Within vdW-DF-cx, the (010) facet of orthorhombic ordered RuP$_{0.5}$As$_{0.5}$ (space group No. 26) (19.4 Å film) (remark: doubtful: it includes the strain energy of another functional's geometry) is found to have a surface formation energy of 2.40 J/m^2. Within PET-MAD-S 1.6 (machine-learned potential), SnPb3SeS3 (space group Pm-3m) (remark: doubtful: the cell and its end members may not have kept one structure) is found to have a mixing energy relative to Pb$_{4}$SeS$_{3}$ and Sn$_{4}$SeS$_{3}$ in the Pm-3m structure of 10.28 meV per atom. Within PET-OMat-S (machine-learned potential), tetragonal Co$_{5}$Pd$_{3}$N$_{2}$ (space group No. 139) is found to have an enthalpy of formation of 0.05 eV atom⁻¹. Within PBEsol+D3, a neutral O interstitial in α-quartz SiO2 (space group P3121) (27-atom cell, O-rich) (remark: doubtful: it includes the strain energy of another functional's geometry) is found to have a defect formation energy of 1.87 eV. Sn$_{\mathrm{Ti}}$ (site 2 of 2) in rhombohedral ordered Hf$_{0.25}$Ti$_{0.75}$N (space group No. 166) (1 in 12) was studied in GGA-PBE, where its N(E) within ~0.4 eV of E$_{F}$ equals 0.428 states/eV per atom. A sheet of rhombohedral BiSbSe$_{2}$Te (space group No. 160) (3 layers) was studied in PBE+D3(BJ) (remark: doubtful: the gap is so narrow that the bands may be crossed or inverted), where its calculated band-gap energy equals 0.14 eV. Measurements on bulk BiSbSe2Te (alloy, R-3m) find a band gap of 0.26 eV (5 K, onset of infrared transmittance). Within GGA-PBE, Hf2CN (space group P4/mmm) is found to have a N(E) within ~0.4 eV of E$_{F}$ of 0.209 states/eV per atom. orthorhombic ordered Sn$_{0.125}$Ge$_{0.875}$ (space group No. 38) was studied in revPBE, where its N(E) within ~0.4 eV of E$_{F}$ equals 0.059 states/eV per atom. Within LDA (VWN), a (111) film of LiZn (about 11 Å thick, with Au for the outermost Li) is found to have a N(E) within ~0.2 eV of E$_{F}$ of 0.315 states/eV per atom. orthorhombic PAsO$_{4}$ (space group No. 62) was studied in HSE06@PBE, where its calculated smallest direct gap equals 6.516 eV. Within GGA-PBE, Ni$_{\mathrm{Ti}}^{×}$ in cubic NiTi$_{2}$ (space group No. 225) (24-atom cell, Ti-rich) is found to have a defect formation energy of -0.66 eV. Within LDA, a sheet of 4H-PbI$_{2}$ (1 layer) is found to have a calculated smallest direct gap of 2.744 eV. In experiments on PbI2 (P63mc), the optical gap is 2.58 eV (nanostructure, 3 layers, 3 nm, 4 K, exciton photoluminescence peak wavelength). Within r²SCAN, a (110) film of PdNi$_{3}$ (about 8 Å thick ({111} on the underlying cubic axes)) is found to have a N(E) within ~0.2 eV of E$_{F}$ of 1.087 states/eV per atom, a spin polarization near the Fermi level of -74.86 % and a highest spin moment of any atom of 0.940 Bohr magnetons. A sheet of hexagonal NbSe$_{2}$ (space group No. 194) (3 layers) was studied in GGA-PBE, where its N(E) within ~0.2 eV of E$_{F}$ equals 0.855 states/eV per atom. A sheet of rhombohedral Sb$_{2}$SeTe$_{2}$ (space group No. 160) (2 layers) was studied in r2SCAN+D3(BJ) (remark: doubtful), where its E$_{vac}$ − E$_{CBM}$ equals 3.98 eV. rhombohedral NaTaO$_{3}$ (space group No. 167) was studied in HSE06@PBE, where its calculated band-gap energy equals 4.60 eV. Experimentally, NaTaO3 (orthorhombic perovskite, Pnma) has a band gap of 4.0 eV. cubic Pd$_{3}$Ga$_{7}$ (space group No. 229) was studied in GGA-PBEsol, where its N(E) within ~0.4 eV of E$_{F}$ equals 0.246 states/eV per atom. monoclinic Sc$_{2}$InAl$_{3}$Mg$_{3}$O$_{12}$ (space group No. 8) was studied in LAK (remark: doubtful: it includes the strain energy of another functional's geometry), where its enthalpy of formation equals -3.20 eV atom⁻¹. Within SCC-DFTB+LJ (tight binding), C$_{\mathrm{i}}^{×}$ in graphite (C) (space group No. 194) (36-atom cell) (remark: doubtful: the moment doesn't fit the electron count, so bands are partly filled on this k-mesh) is found to have a cell spin magnetic moment of 1.526 Bohr magnetons and a highest spin moment of any atom of 0.283 Bohr magnetons. Within PBE+D3, a H atom occupying an O lattice site (HO) (site 3 of 3) in alpha-CdSO4 (1 in 16) is found to have a calculated largest gap near E$_{F}$ of 2.498 eV and a calculated E$_{LUMO}$ − E$_{HOMO}$ of 0.000 eV. The (11-20) facet of α-GeTe (6.3 Å film) was studied in PBE0@PBE, where its E$_{vac}$ − E$_{CBM}$ equals 3.92 eV. Experiment gives GeTe (R3m) an electron affinity of 4.2 eV (2e+20 carriers per cm³, from Al-Al2O3-GeTe junction, tunnelling). Within SCAN, the (010) facet of monoclinic NaLiSb$_{2}$Se$_{4}$ (space group No. 8) (11.5 Å film) is found to have an IP of 4.90 eV. Within PET-OMat-S (machine-learned potential), the (110) facet of monoclinic AlTaO$_{4}$ (space group No. 12) (10.9 Å film) is found to have a surface formation energy of 0.87 J/m^2. Within r²SCAN, O$_{\mathrm{i}}^{×}$ in monoclinic MgCd$_{2}$Zn$_{3}$O$_{6}$ (space group No. 8) (36-atom cell) is found to have a maximum host-atom displacement of 0.810 Å. rhombohedral Mg$_{2}$SnGeO$_{6}$ (space group No. 146) was studied in GGA-PBEsol, where its calculated largest gap near E$_{F}$ equals 2.575 eV and its calculated E$_{LUMO}$ − E$_{HOMO}$ equals 2.575 eV. Within LDA, a sheet of Bi2Te3 (space group R-3m) (1 layer) is found to have an IP of 5.59 eV. In experiments on Bi2Te3 (R-3m), the ionisation energy is 5.3 eV (photoemission threshold). Within GGA-PBE, Zn$_{\mathrm{i}}^{×}$ in monoclinic ordered ZnS$_{0.2}$Se$_{0.8}$ (space group No. 8) (30-atom cell) is found to have a calculated largest gap near E$_{F}$ of 0.716 eV and a calculated E$_{LUMO}$ − E$_{HOMO}$ of 0.393 eV. When ZnS0.2Se0.8 (P63mc) is measured, the band gap is 2.84 eV (nanostructure, UV-vis absorption edge). The (110) facet of B1 NbC (6.3 Å film) was studied in PET-OMAD-S (machine-learned potential), where its surface formation energy equals 3.21 J/m^2. Experiment gives NbC (Fm-3m) a mean surface energy of 2.35 J/m². Cs2PtI6 (space group Fm-3m) was studied in GGA-PBEsol, where its K$_{0}$ equals 11 GPa. Hg$_{\mathrm{B}}$ in monoclinic Na$_{3}$BN$_{2}$ (space group No. 14) (1 in 4) was studied in HSE06 (remark: doubtful), where its calculated largest gap near E$_{F}$ equals 1.338 eV. Within HSE06@PBE, a sheet of monoclinic LiAuI$_{4}$ (space group No. 14) (1 layer) is found to have a calculated smallest direct gap of 1.606 eV. Within GGA-PBE, orthorhombic CdHgMgZnSe$_{4}$ (space group No. 39) is found to have an average distance from Mg to its 4 nearest neighbors of 2.609 Å.